Computed values

DFT-r2SCAN gives Ca₂PtO₄ (Pbam, orthorhombic) (at a temperature of 600 K) a wavenumber below which vibrational modes carry 50% of the heat current of 89 cm⁻¹ and a wavenumber below which vibrational modes carry 90% of the heat current of 273 cm⁻¹.
r2SCAN+U+rVV10 predicts that Fe3(PO4)2·8H2O (C2/m) has a 1D u_rms(Fe) at 0 K of 0.045 Å, a 1D u_rms(H) at 0 K of 0.137 Å, a 1D u_rms(P) at 0 K of 0.041 Å and a 1D u_rms(O) at 0 K of 0.064 Å.
r2SCAN+rVV10 and r2SCAN gives AuIn₅Te₈ (C2, monoclinic) a Frohlich constant for electrons of 0.227, an electron polaron binding energy of 3.9 meV, an electron polaron effective mass of 0.12 m₀, a hole Fröhlich coupling constant of 0.374, a h⁺ polaron binding energy of 6.4 meV and an effective longitudinal optical phonon frequency of 17 meV.
r2SCAN and HSE06 gives EuCuSeF (P4/nmm, tetragonal) an optical dielectric constant of 5.59, an ionic part of the relative permittivity of 7.37, a refractive index (RI) of 2.36, a n_max − n_min of 0.318, a normal-incidence reflectance below the band gap of 0.164 and an electronic polarizability αe of 10.2 Å³ per formula unit.
DFT-r2SCAN predicts that SrWN₃ (P1, triclinic) has a calculated minimum direct band gap with spin-orbit coupling of 1.55 eV.
r2SCAN+rVV10 and r2SCAN predicts that BaHgGeSe₄ (Ama2, orthorhombic) has a largest longitudinal piezoelectric stress constant of 0.21 C/m2, a largest longitudinal piezoelectric charge coefficient of 5.8 pC/N, a maximum shear piezoelectric coefficient d of 14.2 pC/N, a hydrostatic piezoelectric strain coefficient (magnitude) of 4.4 pC/N, a maximum g33 over all directions of 52.3 mV m/N and a max. thickness-mode k² of 0.7 %.
HSE06 + SOC predicts that electrons in AgZn2AlS4 (I-42m) has a max. power factor/τ (T = 300 K) of 1.9 ×10¹⁰ W/(m K² s), a max. power factor/τ (T = 600 K) of 5.2 ×10¹⁰ W/(m K² s) and a max. power factor/τ (T = 900 K) of 9.4 ×10¹⁰ W/(m K² s).
DFT-r2SCAN predicts that Mg₂OsH₆ (Fm3̄m, cubic) has an E_coh with spin-orbit coupling of 3.20 eV/atom.
r2SCAN + SOC gives holes in Ti₉SnO₂₀ (C2/m, monoclinic) a Seebeck coefficient at 600 K and a carrier concentration of 1e+18 cm⁻³ of 665 μV/K, a Seebeck coefficient at 600 K and a carrier concentration of 1e+19 cm⁻³ of 467 μV/K, a Seebeck coefficient at 600 K and a carrier concentration of 1e+20 cm⁻³ of 271 μV/K and a Seebeck coefficient at 600 K and a carrier concentration of 1e+21 cm⁻³ of 95 μV/K.
r2SCAN+rVV10 predicts that Ba₂OTe (Cmcm, orthorhombic) has a mean vibrational wavenumber of the Ba sublattice of 86 cm⁻¹, a mean vibrational wavenumber of the O sublattice of 277 cm⁻¹ and a mean vibrational wavenumber of the Te sublattice of 80 cm⁻¹.
DFT-r2SCAN predicts that AlO(OH) (Pmn21) (at 300 K) has a phonon thermal conductivity of 29 W/(m·K), a lattice thermal conductivity κ_pure of isotopically pure material of 29 W/(m·K), a lattice thermal conductivity at a grain size of 100 nm of 21 W/(m·K), a lattice thermal diffusivity of 9.7 mm²/s, a heat capacity at constant volume (Cv) of 3.01 MJ/(m³ K) and an anharmonic phonon linewidth as a percentage of phonon frequency (weighted by heat capacity) of 0.66. When it is measured, the thermal conductivity is 10.9 W/(m K) (polycrystal, 295 K, time-domain thermoreflectance).
r2SCAN and r2SCAN+rVV10 predicts that CuAlSnSe4 (I-4) has an ordinary refractive index of 2.842 and an index of refraction for c-polarized light of 2.928.
r2SCAN+U predicts that Mg2NiWO6 (R3) has a F_vib(50 K) of 71 meV per atom, a F_vib(100 K) of 70 meV per atom, a F_vib(200 K) of 64 meV per atom, a F_vib(298 K) of 50 meV per atom, a F_vib(600 K) of -28 meV per atom and a F_vib(1000 K) of -186 meV per atom.
r2SCAN+U predicts that CaMnTeO₆ (P312, trigonal) (at a temperature of 300 K) has a percentage ratio of third-order to harmonic forces under classical thermal sampling of 13, a Γ_4ph as a percentage of Γ_total for heat-carrying phonons of 4 and a percentage of κ_lat carried by phonon coherences of 1.
HSE06 + SOC gives electrons in M-diniobium pentoxide a Seebeck coefficient at room temperature and a carrier concentration of 1e+18 cm⁻³ of -416 μV/K, a Seebeck coefficient at room temperature and a carrier concentration of 1e+19 cm⁻³ of -224 μV/K and a Seebeck coefficient at room temperature and a carrier concentration of 1e+20 cm⁻³ of -72 μV/K.
DFT-r2SCAN predicts that BaMnPF (P4/nmm) (at 600 K) has a phonon thermal conductivity of 3.4 W/(m·K), a lattice thermal conductivity κ_pure of isotopically pure material of 3.4 W/(m·K), a lattice thermal conductivity at a grain size of 100 nm of 2.4 W/(m·K), a lattice thermal diffusivity of 1.7 mm²/s, a heat capacity at constant volume (Cv) of 1.97 MJ/(m³ K) and an anharmonic phonon linewidth as a percentage of phonon frequency (weighted by heat capacity) of 2.7.